Cu2CdSnTe2S2 (space group Fmm2) (+1% equibiaxial strain in (001)) was studied in DFT (PBEsol), where its lattice parameter along the a axis equals 8.352 angstrom, its unit-cell edge length b equals 8.361 angstrom, its lattice constant c equals 11.44 angstrom, its crystallographic density Dx equals 5.634 g/cm3, its average nearest-neighbor distance equals 2.431 angstrom and its shortest Sn–neighbor distance in the first coordination shell equals 2.506 angstrom.
Within DFT-LDA, a sheet of HfSSe is found to have a lattice parameter along the a axis of 3.620 angstrom, an average nearest-neighbor distance of 2.551 angstrom and an out-of-plane distance between the outermost atoms of 2.996 angstrom.
Within DFT (PBEsol), In2Ga3AlP6 (space group Cm) is found to have a lattice parameter along the a axis of 14.67 angstrom, a unit-cell edge length b of 3.934 angstrom, a lattice constant c of 9.425 angstrom, a crystallographic density Dx of 4.134 g/cm3, an average nearest-neighbor distance of 2.386 angstrom and a conventional unit cell angle β of 105.8 deg.
Within DFT (PBEsol), KLiTe (space group P4/nmm) (+3% equibiaxial strain in (001)) is found to have a lattice parameter along the a axis of 4.921 angstrom, a lattice constant c of 7.456 angstrom, a crystallographic density Dx of 3.194 g/cm3, an average nearest-neighbor distance of 3.069 angstrom, a shortest Li–neighbor distance in the first coordination shell of 2.862 angstrom and a maximum first-shell bond length around lithium of 2.862 angstrom. In experiments on unstrained KLiTe (P4/nmm), a = 4.839 Å (Guinier X-ray powder diffraction).
orthorhombic LiMgN was studied in DFT (PBEsol), where its lattice parameter along the a axis equals 7.150 angstrom, its unit-cell edge length b equals 3.480 angstrom, its lattice constant c equals 4.990 angstrom, its crystallographic density Dx equals 2.421 g/cm3 and its average nearest-neighbor distance equals 2.102 angstrom. When it is measured, a = 7.159, b = 3.507, c = 5.014 Å (powder, on the paper's own axes). When LiMgN (antifluorite type) is measured, the density is 2.41 g/cm³.
Within DFT (PBE), Au5Ag (space group P2/m) (+2.4% equibiaxial strain in (001)) is found to have a lattice parameter along the a axis of 5.185 angstrom, a unit-cell edge length b of 3.030 angstrom, a lattice constant c of 6.967 angstrom, a crystallographic density Dx of 16.58 g/cm3, an average nearest-neighbor distance of 2.885 angstrom and a shortest Ag–neighbor distance in the first coordination shell of 2.881 angstrom.
CaTiCo10 (space group P6/mmm) was studied in DFT (PBE) (remark: doubtful), where its lattice parameter along the a axis equals 4.786 angstrom, its lattice constant c equals 7.971 angstrom, its crystallographic density Dx equals 7.112 g/cm3 and its average nearest-neighbor distance equals 2.465 angstrom.
A sheet of MgCdI4 was studied in DFT (PBEsol), where its lattice parameter along the a axis equals 4.175 angstrom, its unit-cell edge length b equals 7.235 angstrom, its average nearest-neighbor distance equals 2.925 angstrom and its out-of-plane distance between the outermost atoms equals 3.395 angstrom.